First-principles data

fluorite-type NiSi2 (-1% isotropic strain within the (001) plane) was studied in GFN1-xTB (tight binding), where its mean atomic volume equals 15.0 Å³ per atom. In experiments on unstrained NiSi2 (Fm-3m), the volume is 13.17 Å³/atom (diffraction).
orthorhombic Ca3SiO in Imma, no. 74 was studied in PET-MAD-S 1.6 (machine-learned potential), where its mean atomic volume equals 20.7 Å³ per atom. In the lab, Ca3SiO (Pnma) shows a volume of 20.98 Å³/atom (diffraction).
trigonal RbLi2ScAs2 in P-3m1, no. 164 was studied in DFT-r2SCAN, where its mean atomic volume equals 22.5 Å³ per atom.
Within GFN1-xTB (tight binding), trigonal GaAl5SbAs5 in P3m1, no. 156 (-3% isotropic strain within the (0001) plane) is found to have a mean atomic volume of 21.7 Å³ per atom.